Within PET-OMat-S+D3(BJ) (machine-learned potential), Al5YN6 (P3m1, no. 156) (biaxial ε∥ = +1.5%, (11-20) plane) is found to have an energy difference ΔE with respect to the unstrained lattice of 5.471 meV per atom and a mean in-plane normal stress in the tension-positive convention of 5.113 GPa.
ordered TiCl1.5I1.5 (Pm, no. 6) was studied in PBE+D3(BJ), where its maximum site-projected spin moment equals 0.119 μ_B.
Within DFT-PBEsol, Pt2CoMn (Pmmm, no. 47) (ε = -3.6% along [100], all other strain components zero) is found to have a total magnetic moment per atom of 0.00 μB/atom.
Ga7Te10 (R32, no. 155) (biaxial ε∥ = -1%, (0001) plane) was studied in DFT-PBE, where its volume equals 32.8 Å3/atom. In experiments on unstrained Ga7Te10 (R32), the volume is 31.10 Å³/atom (diffraction).
Within DFT-PBEsol, Ni3Pd (Fm-3m) is found to have an electronic density of states near the Fermi level (within about 0.2 eV) of 1.619 states/eV per atom, an average Fermi velocity of 2.370 10⁵ m/s, a near-EF spin polarization of -58.00 % and a maximum site-projected spin moment of 0.635 μ_B.
Within GFN1-xTB (tight binding), ordered In0.5Ga0.25Al0.25N (Pm, no. 6) (sheared by +1.8% between the [001] and [010] axes) is found to have an energy difference ΔE with respect to the unstrained lattice of 0.567 meV per atom and a tangential stress of 0.687 GPa.
Within DFT-PBE, MoVTaSi6 (P2, no. 3) (1.5 GPa) is found to have an electronic density of states near the Fermi level (within about 0.2 eV) of 0.404 states/eV per atom.
Al4P3Sb (Amm2) was studied in DFT-PBEsol, where its harmonic mean of the directional hole effective masses equals 0.258 mₑ.
Within DFT-PBEsol, NiPdSi (P3m1, no. 156) (ε = +1.5% along [1-100], all other strain components zero) is found to have a computed band gap of 0.00 eV.
Within DFT-PBEsol, ordered Mg0.2Cd0.8Se (I-4m2, no. 119) (+1% uniaxial strain parallel to [110]) is found to have a volume of 27.8 Å3/atom.
Within DFT (LDA), zirconium ditelluride (P-3m1, no. 164) (+2% biaxial (0001) strain at constant perpendicular cell length) (remark: without LO-TO splitting) is found to have a highest-frequency Γ mode without LO–TO splitting of 214 cm^-1.
Within MACE-MPA-0 (machine-learned potential), AuHgPb8 (C222) is found to have a ΔEf of 0.03 eV/atom.
NiCo3Si8 (Cmmm, no. 65) was studied in GFN1-xTB (tight binding), where its volume equals 13.9 Å3/atom.
Within DFT-PBE, NiAs-type chromium monotelluride (sheared by +1.5% between the [11-20] and [0001] axes) is found to have a mean nearest-neighbor separation of 2.829 angstrom, a shortest bond length from Cr to its first coordination sphere of 2.829 angstrom and a d_max from Cr to its first coordination shell of 3.131 angstrom.
NiCo2Ir (P3m1, no. 156) was studied in DFT-PBEsol, where its total magnetic moment per atom equals 1.05 μB/atom.
Within DFT-r2SCAN, CaGaSiH (P3m1) (on the lattice of CaGaGeH) (remark: without LO-TO splitting) is found to have a highest-frequency Γ mode without LO–TO splitting of 1219 cm^-1.
wurtzite indium(III) phosphide (P6_3mc, no. 186) was studied in DFT-PBEsol, where its lowest zone-centre optic mode frequency (negative when imaginary) equals 51.97 cm^-1.
Within DFT-PBEsol, ordered Ge0.25Si0.75O2 (P2/m, no. 10) (biaxial ε∥ = +1%, (010) plane) is found to have an average electron effective mass of 0.45 mₑ.
Within DFT-r2SCAN, ZrHfCl6 (P-31m) (remark: doubtful: it includes the strain energy of another functional's geometry) is found to have a ΔEf of -2.01 eV/atom.
Pd3Ca2Ba2MgO8 (P4/mmm, no. 123) was studied in DFT-PBEsol, where its electronic density of states near the Fermi level (within about 0.4 eV) equals 0.315 states/eV per atom.
ordered ZnIn0.5Ga1.5O4 (R-3m, no. 166) was studied in DFT-PBEsol, where its average electron effective mass equals 0.22 mₑ.
An ultrathin sheet of SnVS4 was studied in DFT-PBE, where its electronic density of states near the Fermi level (within about 0.2 eV) equals 0.419 states/eV per atom, its near-EF spin polarization equals 62.94 % and its maximum site-projected spin moment equals 0.740 μ_B.
Within DFT-PBE, kagome Sn6Mn6Lu (P6/mmm, no. 191) (+2% biaxial (0001) strain at constant perpendicular cell length) is found to have a total magnetic moment per atom of 1.00 μB/atom.
GaInNSb (P3m1, no. 156) (1.5 GPa) was studied in DFT (LDA), where its volume equals 20.6 Å3/atom.
FeNa2O3 (Cmc2_1, no. 36) (biaxial ε∥ = +0.5%, (001) plane) was studied in PBE0 (remark: doubtful: the step to a band edge, which was taken from another method's bands, may not hold here), where its computed band gap equals 2.87 eV.
Within MACE-MPA-0+D3(BJ) (machine-learned potential), VTaO5 (Cm, no. 8) is found to have a volume of 13.2 Å3/atom. In experiments on VTaO5 (Pnma), the volume is 16.19 Å³/atom (diffraction).
platinum was studied in EAM (force field), where its bulk elastic modulus equals 281 GPa. As measured, it has a bulk modulus of 282.7 GPa (298 K).
Nb4Hf3 (Fmm2, no. 42) (-1.5% uniaxial strain parallel to [010]) was studied in PET-OMat-S (machine-learned potential), where its volume equals 19.8 Å3/atom.
Within DFT (LDA), beta-germanium monotelluride is found to have a volume of 25.1 Å3/atom. In experiments on it, the volume is 26.81 Å³/atom (diffraction).
Within HSE03, NiMnSe2 (P-3m1, no. 164) (2.5 GPa) is found to have a maximum site-projected spin moment of 4.155 μ_B.
Within MS2, HfZn2SiO6 (R3, no. 146) is found to have a harmonic mean of the directional hole effective masses of 1.264 mₑ.
Within DFT-PBEsol, Co2Ta (Fd-3m, no. 227) (biaxial ε∥ = +0.5%, (111) plane) is found to have a lattice constant a of 6.650 angstrom, a volumetric mass density of 13.50 g cm⁻³, a mean nearest-neighbor separation of 2.478 angstrom, a shortest bond length from Ta to its first coordination sphere of 2.744 angstrom and a d_max from Ta to its first coordination shell of 2.882 angstrom. In experiments on unstrained Co2Ta (C15, Fd-3m), a = 6.761 Å (298 K). In experiments on unstrained Co2Ta (α, MgZn2 type, P63/mmc), the density is 12.73 g/cm³ (X-ray density, X-ray diffraction).